DFT results

Crystal & Symmetry & Case & Method & Calculated maximum gap around the Fermi energy [eV] & Calculated HOMO-LUMO energy gap ΔE_HL [eV] & measured \\
\hline
HfSiC2 & R3m & substitutional nitrogen impurity at the carbon site (N_{C}) (next to 1 Hf and 3 Si), 1 in 14 & PBE & 1.292 & 0.000 & - \\
LiGe2N3 & Cmc2_1 & substitutional aluminum impurity at the germanium site (Al_{Ge}), 1 in 12 & PBEsol & 2.752 & 0.000 & undoped LiGe2N3 (Cmc21): band gap = 4.16 eV \\